Simulation summary

rhombohedral ReSSe (space group R3m, #160)
functional: optB88-vdW
cell volume per atom: 19.3 A^3/atom

cubic V3Si, under biaxial strain of +1.5% in the (001) plane, other dimensions fixed
functional: SevenNet-0 (machine-learned potential)
strain energy: 7.617 meV/atom
mean biaxial stress (tension positive): 6.003 GPa

monoclinic AlGaSe3 (space group C2/m, #12)
functional: GGA-PBEsol
mass density: 4.928 g/cc
mean NN distance: 2.428 Å
lattice parameter a: 16.40 Å
unit-cell parameter b: 3.818 Å
c-axis lattice parameter: 7.359 Å
angle β between the conventional lattice vectors a and c: 102.7 °

GaTe, sheet
functional: LDA
lowest q = 0 optical phonon frequency ν_opt (minus sign if imaginary): 46.83 cm⁻¹

rocksalt ZrC
functional: SevenNet-l3i5 (machine-learned potential)
bulk modulus: 224 GPa
measured: bulk modulus 223 GPa (cubic, 293 K, polycrystal average from single-crystal data)

HfZrCN (space group P3m1), -1.2% uniaxial strain along [1-100]
functional: PET-OMat-S (machine-learned potential)
cell volume per atom: 12.3 A^3/atom

Al6P5As (space group C222)
functional: WC
cell volume per atom: 21.2 A^3/atom

cubic BaHF (space group F-43m, #216)
functional: GGA-PBEsol
calculated bandgap energy: 3.63 eV

D019 Ti3Sn, sheared by +3% between the [11-20] and [0001] axes
functional: GGA-PBEsol
mean NN distance: 2.831 Å
minimum first-shell coordination distance d_min of Ti: 2.807 Å
maximum first-shell Ti–neighbour separation r_max: 2.969 Å

Mg3P2 (space group P-3m1)
functional: vdW-DF-C09
c13: 33.10 GPa
c33: 96.54 GPa
c44: 35.19 GPa
Voigt-Reuss-Hill Poisson ratio ν_VRH: 0.283
longitudinal wave speed c_L in a polycrystal: 6.801 km s⁻¹
polycrystalline transverse sound velocity: 3.738 km s⁻¹

rhombohedral Ta2NbMoC3 (space group R3m, #160), at 10 GPa
functional: GGA-PBEsol
cell volume per atom: 11.5 A^3/atom

hexagonal VGa2 (space group P6222, #180)
functional: GGA-PBEsol
cell volume per atom: 14.6 A^3/atom

orthorhombic Lu5Cr2B2C5 (space group Cmmm, #65)
functional: GGA-PBE
magnetic moment per atom: 0.00 μB per atom

AuInTe2 (space group P3m1)
functional: GGA-PBEsol
mean density of states in a window of roughly ±0.2 eV centred on E_F: 0.232 states/eV per atom

Mo, -1.2% strain applied along the [111] axis
functional: EAM (force field)
cell volume per atom: 15.6 A^3/atom
measured: unstrained Mo (Im-3m): volume 15.59 Å³/atom (diffraction)

monoclinic SnGeSi4N8 (space group Pm, #6), (001) plane strained biaxially by +0.8%
functional: GFN1-xTB (tight binding)
cell volume per atom: 11.9 A^3/atom

orthorhombic Cu3ZnF8 (space group Cmmm, #65)
functional: GGA-PBEsol
mass density: 4.993 g/cc
mean NN distance: 2.003 Å
lattice parameter a: 6.585 Å
unit-cell parameter b: 6.613 Å
c-axis lattice parameter: 6.232 Å
average of the 6 shortest interatomic distances from the Cu site: 2.012 Å

orthorhombic AuAsSn2O6 (space group Pmm2, #25), fixed AuSbSn2O6 cell
functional: GGA-PBE
mean NN distance: 2.057 Å
average of the 4 shortest interatomic distances from the As site: 1.999 Å

rhombohedral ordered Sn0.5Si0.5O2 (space group R-3m, #166)
functional: rigid-ion Morse (force field)
c44: 17.21 GPa
Voigt-Reuss-Hill Poisson ratio ν_VRH: 0.393
longitudinal wave speed c_L in a polycrystal: 7.020 km s⁻¹
polycrystalline transverse sound velocity: 2.950 km s⁻¹
Debye temperature Θ_D from the average sound velocity: 351.7 K

rhombohedral YScO3 (space group R3c, #161)
functional: GGA-PBEsol
remark: without LO-TO splitting
highest optical phonon frequency at Γ: 640 cm⁻¹

wurtzite GaP (space group P63mc, #186), (10-10) plane strained biaxially by -1%
functional: GFN1-xTB (tight binding)
lowest q = 0 optical phonon frequency ν_opt (minus sign if imaginary): 70.11 cm⁻¹

orthorhombic MnFePtNi (space group Cmmm, #65), at 4.5 GPa
functional: r²SCAN
magnetic moment per atom: 1.70 μB per atom

Sn4SiGe5 (space group R3m)
functional: GGA-PBEsol
mean density of states in a window of roughly ±0.2 eV centred on E_F: 0.111 states/eV per atom

rhombohedral Be2Zn3S4Se (space group R3m, #160), +1.6% strain applied along the [11-20] axis
functional: r²SCAN
electron band mass: 0.44 m₀

orthorhombic La3NiMnO8 (space group Cmcm, #63)
functional: PBE+U
ΔH_f: -2.79 eV per atom

hexagonal ScZn2Te3F (space group P-6m2, #187)
functional: GGA-PBE
calculated bandgap energy: 0.00 eV

hexagonal BaAu5 (space group P6/mmm, #191)
functional: r²SCAN
mass density: 13.89 g/cc
mean NN distance: 2.908 Å
lattice parameter a: 5.880 Å
average of the 18 shortest interatomic distances from the Ba site: 3.596 Å
measured: a = 5.69, c = 4.54 Å (CaZn5 type)

tetragonal KMgYN2 (space group P-4m2, #115), at 3 GPa
functional: revPBE+SOC
calculated bandgap energy: 1.44 eV

TaAl (space group P4/mmm)
functional: GGA-PBEsol
mean Fermi speed: 5.453 10⁵ m/s
c11: 367.8 GPa
c12: 36.95 GPa
c13: 115.7 GPa
c33: 236.8 GPa
c44: 114.6 GPa

rocksalt ScN, (001) plane strained biaxially by -1.5%
functional: GGA-PBEsol
lowest q = 0 optical phonon frequency ν_opt (minus sign if imaginary): 272.6 cm⁻¹

α-Sn (space group Fd-3m, #227)
functional: rSCAN
cell volume per atom: 35.5 A^3/atom
measured: volume 34.19 Å³/atom (diffraction)

PdSe (space group P42/m)
functional: GGA-PBE
lattice parameter a: 6.838 Å
c-axis lattice parameter: 7.010 Å
mass density: 7.513 g/cc
mean NN distance: 2.470 Å
min. NN distance for Pd: 2.461 Å
measured: a = 6.727 Å (B34, PdS type), density 7.8 g/cm³